- (11-20)-oriented BaPdP surface (P63/mmc, #194), 10.4 Å thick: HISS+SOC workfunction 3.16 eV
- LiMgN (F-43m, #216): DFT-r2SCAN ΔHf -0.78 eV/atom
- AlVO4 (P2/c, #13), Mg on the Al site, 1 out of 4: DFT-r2SCAN net spin magnetization integrated over the cell 1 μ_B, maximum site-projected spin moment 0.428 μ_B
- CoPt2Al4 (P2/m, #10): PET-OMat-S (machine-learned potential) B0 151 GPa
- YScO3 (R-3, #148): MACE-MPA-0+D3(BJ) (machine-learned potential) ΔHf -3.74 eV/atom
- (100)-oriented Cs2OsO2Cl4 surface (I4/mmm, #139), 10.8 Å thick: DFT-r2SCAN calculated direct band gap 1.588 eV
- KH2CoPO5 (Pmn21, #31), Ge on the P site, 1 out of 4: DFT-HSE06 (remark: doubtful: the run may have ended in a false, metastable or unconverged electronic or spin state) calculated max. energy gap near EF 2.503 eV, calculated energy of the lowest unoccupied state relative to the highest occupied state 0.108 eV, maximum site-projected spin moment 2.942 μ_B
- ordered In0.6Ga0.4As0.4Sb0.6 (Imm2, #44), neutral vacancy on the As sublattice (next to 4 Ga), relative to the pure elements, supercell of 30 atoms: r²SCAN+SOC (remark: doubtful: it includes the strain energy of another functional's geometry) formation energy 2.80 eV
- (100)-oriented WCo2Ni surface (I-4m2, #119), 7.1 Å thick: optPBE-vdW DOS near EF (about ±0.2 eV) 1.182 states/eV per atom, spin polarization near the Fermi level -27.17 %, maximum site-projected spin moment 1.578 μ_B
- TiNb2V3N6 (P1), neutral V vacancy (site 3 of 3), 36-atom cell, from the pure elements: SevenNet-l3i5 (machine-learned potential) formation energy 1.07 eV
- Ba2Sr2Cu (P4/mmm): HSE12s DOS near EF (about ±0.4 eV) 0.983 states/eV per atom
- PdAuSn4 (P4/mmm): r²SCAN+SOC DOS near EF (about ±0.4 eV) 0.397 states/eV per atom
- MgBe3C4N8 (I222, #23): DFT-PBEsol electron band mass 0.68 m_0
- Si-I: MACE-MPA-0 (machine-learned potential) mean atomic volume 20.4 Å³/atom; vs experiment: volume = 20.02 Å³/atom (298 K, diffraction)
- SrTiF5 (C2/c, #15), neutral vacancy on the Ti sublattice, relative to the pure elements, supercell of 28 atoms: mBEEF (remark: doubtful: it includes the strain energy of another functional's geometry) formation energy 4.64 eV
- (110)-oriented Ca4ZnAl surface (P4/mmm, #123), 7.8 Å thick: DFT-PBEsol (remark: doubtful) DOS near EF (about ±0.2 eV) 0.834 states/eV per atom
- Ba2Pt6GeAs (R-3m, #166): PET-MAD-S 1.6 (machine-learned potential) mean atomic volume 21.7 Å³/atom
- In2NP (Pmm2, #25), S on the N site (site 2 of 2), 1 out of 6: optB88-vdW calculated energy of the lowest unoccupied state relative to the highest occupied state 0.000 eV
- SrCaYAgSe4 (P2/m, #10): MS-PBEl mean atomic volume 27.0 Å³/atom
- Pt7Pd (Fm-3m), Au substituting for Pt (next to 12 Pt), 1 in 28: DFT-r2SCAN ΔE_sub 0.40 eV
- SrCuGe (P63/mmc), (11-20) surface, 8.3 Å film: HISS (remark: doubtful: it includes the strain energy of another functional's geometry) surface energy σ 0.98 J/m2
- (101)-oriented Ta4FePt surface (P4/mcc, #124), 7.9 Å thick: DFT-r2SCAN surface energy σ 2.77 J/m2
- CaZrF6 (Cmme, #67), neutral vacancy on the Ca sublattice, calculated in a cell of 32 atoms: WC net spin magnetization integrated over the cell 2 μ_B, maximum site-projected spin moment 0.446 μ_B
- CoIrSb2P2 (Pc): DFT (LDA) (remark: doubtful: it includes the strain energy of another functional's geometry) ΔHf -0.49 eV/atom